Computed values

copper indium telluride (CuInTe₂) in I4̄2d, No. 122, +0.75% (110) biaxial strain | PBE+D4 | volume 30.7 Å³ per atom; vs measured: unstrained CuInTe2 (I-42d): volume 29.33 Å³/atom (diffraction)
In₂Sc₄N₃Sb₃ in P3m1, No. 156 | rVV10 | volume 22.3 Å³ per atom
dihafnium nitride (Hf₂N) in P4₂/mnm, No. 136, +3.6% (001) biaxial strain | DFT-r2SCAN | volume 16.1 Å³ per atom
SbBN₂ in Cmm2, No. 35 | optB88-vdW | volume 13.8 Å³ per atom
Ca₃SnBr₈ in P3m1, No. 156 | rev-vdW-DF2 | volume 32.7 Å³ per atom
α-Ti₃C₂Si, +1.5% (112̄0) biaxial strain | PET-MAD-S 1.6 (machine-learned potential) | volume 12.3 Å³ per atom; vs measured: unstrained Ti3C2Si (P63/mmc): volume 11.96 Å³/atom (diffraction)
AlGeSiO₆ in P2, No. 3 | DFT (LDA) | volume 15.7 Å³ per atom
InGa5As5Sb in P3m1, -1.2% biaxial strain in the (0001) plane | DFT-r2SCAN | volume 24.3 Å³ per atom